formula & symmetry & case & method & remark & result & experiment \\
\hline
Mn$_2$HfMoO$_8$ & #65 & - & r2SCAN & doubtful & enthalpy of formation -2.50 eV atom⁻¹ & - \\
Sc$_4$Ag$_2$CuAl & #166 & - & SevenNet-0 (machine-learned potential) & - & G$_{VRH}$ 13.30 GPa; VRH Young's modulus 37.74 GPa; C11 100.0 GPa; C12 69.40 GPa; C13 61.92 GPa; C33 111.2 GPa & - \\
Mg$_4$HgS$_5$ & #166 & - & MACE-MPA-0 (machine-learned potential) & - & volume per atom 18.8 Å^3/atom & - \\
Sr$_4$Li$_3$AgTe$_4$F$_4$ & #121 & -2% uniaxial strain along [110] & PBEsol & doubtful & direction-averaged hole mass m$_h$ (harmonic mean) 0.508 m_0 & - \\
Al$_2$B$_6$N$_5$P$_3$ & #156 & +2% uniaxial strain along [1-100] & PBEsol & - & E(ε) − E(0) 3.416 meV/atom; uniaxial stress (tension positive) 5.091 GPa & - \\
CsRbK$_4$I$_6$ & #12 & - & r2SCAN & - & enthalpy of formation -1.83 eV atom⁻¹ & - \\
C$_{24}$H$_{16}$S$_2$ & #14 & at 0.5 GPa & rVV10 & - & direction-averaged hole mass m$_h$ (harmonic mean) 2.076 m_0 & - \\
1T-ZrSe$_2$ & - & - & LDA & - & C44 13.48 GPa; VRH Poisson's ratio 0.211 & - \\
HfMnGa & #107 & - & WC & doubtful: it includes the strain energy of another functional's geometry & enthalpy of formation -0.23 eV atom⁻¹ & - \\
cubic SrVO$_3$ & #221 & - & HSE06 & - & volume per atom 11.2 Å^3/atom & volume 11.33 Å³/atom (diffraction) \\
C18Br2F10N2S2 & P21/c & - & HSE06+D3 & - & volume per atom 14.7 Å^3/atom & volume 14.10 Å³/atom (110 K, diffraction) \\
Hf$_4$CrN$_4$ & #87 & - & MACE-MPA-0 (machine-learned potential) & - & lowest optical phonon frequency at Γ (imaginary shown as negative) 98.23 cm⁻¹ & - \\
CdSbO$_2$Cl & #12 & - & SOGGA & - & volume per atom 16.6 Å^3/atom & - \\
KYIn$_2$I$_6$ & #146 & - & HSE06 & - & calculated minimum vertical band gap 3.401 eV; direction-averaged hole mass m$_h$ (harmonic mean) 0.956 m_0 & - \\
MgCuSTe & #123 & at 4.5 GPa & PBEsol & - & volume per atom 18.3 Å^3/atom & - \\
AgAu$_5$In$_4$Sb$_4$ & #2 & - & PBEsol & - & density of states within about 0.4 eV of the Fermi energy 0.380 states/eV per atom & - \\